BaSr2Ti2SnO9 (P3m1, trigonal), (11-20) plane strained biaxially by +3% by rigid-ion Morse (force field) → mean atomic volume 13 Å^3/atom
W2MoGeSi5 (Cm), +1.5% biaxial strain in the (001) plane by PET-OMAD-S (machine-learned potential) → mean atomic volume 14 Å^3/atom
RuNiAl2 (P4/mmm, tetragonal), -0.8% [001] uniaxial strain by PBE → mean atomic volume 13 Å^3/atom
CuGaO2 (R3m), +0.5% uniaxial strain along [1-100] by MACE-MPA-0 (machine-learned potential) → mean atomic volume 13 Å^3/atom; vs lab value: unstrained CuGaO2 (R-3m): volume 11.32 Å³/atom (diffraction)
rock salt lithium hydride, (111) plane strained biaxially by -1% by PBEsol → mean atomic volume 8 Å^3/atom; vs lab value: unstrained LiH (Fm-3m): volume 8.45 Å³/atom (diffraction)
Ge2SbInTe5 (P3m1, trigonal) by rVV10 → mean atomic volume 31 Å^3/atom
HfTiSnSiO8 (I-4m2, tetragonal), at 8 GPa by PBEsol → mean atomic volume 11 Å^3/atom
TaW3N4 (Amm2, orthorhombic) by PET-OMAD-S (machine-learned potential) → mean atomic volume 10 Å^3/atom
Hf2CN (P4/mmm, tetragonal) by PBEsol → mean atomic volume 12 Å^3/atom
K2Pb2CS (P3m1, trigonal) by SevenNet-l3i5 (machine-learned potential) → mean atomic volume 28 Å^3/atom
Mo2CoCu (Pmm2, orthorhombic), at 8 GPa by RPBE → mean atomic volume 13 Å^3/atom
Si5CGe4 (I-4m2, tetragonal) by PBE → mean atomic volume 19 Å^3/atom
ordered W0.625Mo0.375 (P2, monoclinic) by r2SCAN → mean atomic volume 16 Å^3/atom
AuCu3-type ThSn3 (Pm-3m), -3% biaxial strain in the (001) plane by PBEsol → mean atomic volume 25 Å^3/atom; vs lab value: unstrained ThSn3 (Pm-3m): volume 26.31 Å³/atom (diffraction)
Ni4AgCoSn2 (R3m) by PET-OMat-S (machine-learned potential) → mean atomic volume 14 Å^3/atom
ordered Hf0.25Ti0.75Si (Pmmm, orthorhombic), +2% [010] uniaxial strain by PBEsol → mean atomic volume 15 Å^3/atom
TaTiWMo (Pmmn, orthorhombic), +1.5% [100] uniaxial strain by PBEsol → mean atomic volume 16 Å^3/atom
Ti4Al2CN (P-3m1, trigonal), -1% [1-100] uniaxial strain by PBEsol → mean atomic volume 13 Å^3/atom
PtCuSn2 (P-3m1), +0.8% biaxial strain in the (0001) plane by PET-OMAD-S (machine-learned potential) → mean atomic volume 19 Å^3/atom
TiWCN (Cm, monoclinic) by PET-MAD-S 1.6 (machine-learned potential) → mean atomic volume 10 Å^3/atom
MgZnAl4O8 (Cm, monoclinic) by r2SCAN → mean atomic volume 10 Å^3/atom
CeBa2NbO6 (P4/mmm, tetragonal) by SevenNet-l3i5 (machine-learned potential) → mean atomic volume 16 Å^3/atom
MoSi3O8 (P-4m2, tetragonal), at 12 GPa by CHGNet 0.3.0 (machine-learned potential) → mean atomic volume 10 Å^3/atom
forsterite (dimagnesium silicate), -1.5% [100] uniaxial strain by rigid-ion Morse (force field) → mean atomic volume 10 Å^3/atom; vs lab value: unstrained Mg2SiO4 (Pnma): volume 10.37 Å³/atom (295 K, diffraction)
AgCuN (P63/mmc, hexagonal), initial structure: P63mc by PBEsol → mean atomic volume 12 Å^3/atom
TaVN2 (P4/mmm), at 2.5 GPa by PBE → mean atomic volume 10 Å^3/atom
CdZn3S3Se (P3m1, trigonal) by PBEsol → mean atomic volume 21 Å^3/atom
PbZnSSe (Pmm2, orthorhombic) by PBE → mean atomic volume 27 Å^3/atom
NaCl-type sodium bromide by MACE-MPA-0 (machine-learned potential) → mean atomic volume 28 Å^3/atom; vs lab value: volume 26.65 Å³/atom (305 K, diffraction)
PbSiH8 (Amm2, orthorhombic) by PBEsol → mean atomic volume 9 Å^3/atom
NbSi4C3Ge2 (P3m1, trigonal), at 9 GPa by PBEsol → mean atomic volume 13 Å^3/atom
gray As (R-3m) by PBE+D4 → mean atomic volume 21 Å^3/atom; vs lab value: volume 21.52 Å³/atom (299 K, diffraction)